{"formula": "Pb3Hg3S2Se4", "sg": "P-3m1", "case": "on the lattice of Pb3Sn3S2Se4", "xc": "HSE", "theoretical energy gap [eV]": 0.00}
{"formula": "MnRhCoSi", "sg": "F-43m", "case": "-3% biaxial strain parallel to (001), zero out-of-plane strain", "xc": "r²SCAN", "total magnetic moment per atom [μB per atom]": 1.25}
{"formula": "CaNiSb2", "sg": "P4/nmm", "xc": "SevenNet-0 (machine-learned potential)", "formation energy per atom [eV atom⁻¹]": -0.55}
{"formula": "C3H3BrN2O3", "sg": "P21/m", "xc": "rVV10", "remark": "without LO-TO splitting", "highest-frequency Γ mode without LO–TO splitting [cm⁻¹]": 3113}
{"formula": "CoPd5", "sg": "R32", "case": "pressure: 6 GPa", "xc": "PBEsol+DMFT", "largest persistent d-electron local moment in the paramagnet [μ_B]": 1.904, "maximum equal-time d-shell moment [μ_B]": 2.037}
{"formula": "NiRuF6", "sg": "P312", "xc": "PET-OMat-S (machine-learned potential)", "compression modulus [GPa]": 62}
{"formula": "V3Ru2", "sg": "C2/c", "case": "constrained to the V3Co2 lattice", "xc": "r2SCAN+rVV10", "theoretical energy gap [eV]": 0.00}
{"formula": "TaW3Se8", "sg": "Imm2", "case": "uniaxial strain ε = +0.5% along [100]", "xc": "r2SCAN+rVV10", "theoretical energy gap [eV]": 0.00}
{"formula": "HfZr2Ag", "sg": "P4/mmm", "case": "-2% biaxial strain in the (110) plane", "xc": "r²SCAN", "relative change in the (110) interplanar spacing [%]": 2.214}
{"formula": "SrBi2O6", "sg": "P-31m", "case": "pressure: 7.5 GPa", "xc": "GGA-PBEsol", "harmonic average of the effective mass of holes over crystal directions [m_e]": 3.104}
{"formula": "TiV3In2C2", "sg": "P3m1", "xc": "GGA-PBEsol", "formation energy per atom [eV atom⁻¹]": -0.52}
{"formula": "LiAlSe2", "sg": "I-42d", "case": "-0.8% uniaxial strain along [100]", "measured": "unstrained LiAlSe2 (Pna21): band gap = 3.6 eV (powder, optical band gap)", "xc": "DFT-LDA", "theoretical min. direct gap [eV]": 2.815}
{"formula": "Cs2K2Mg4Sb3As", "sg": "I4mm", "xc": "GGA-PBEsol", "electron band mass [m_e]": 0.15}
{"formula": "NbGeO4", "sg": "Cmmm", "xc": "LAK", "theoretical energy gap [eV]": 0.00}
{"formula": "TaS2 (tantalum(IV) sulfide)", "sg": "R-3m", "xc": "M06-SX", "near-Fermi-level density of states (DOS, window half-width ≈ 0.2 eV) [states/eV per atom]": 0.331, "average Fermi velocity [10⁵ m/s]": 7.749}
{"formula": "C22F14 (perfluoropentacene)", "sg": "P21/c", "measured": "C22F14 (P21/c): optical gap = 1.78 eV (film, spectroscopic ellipsometry)", "xc": "DFT-LDA", "theoretical min. direct gap [eV]": 0.546}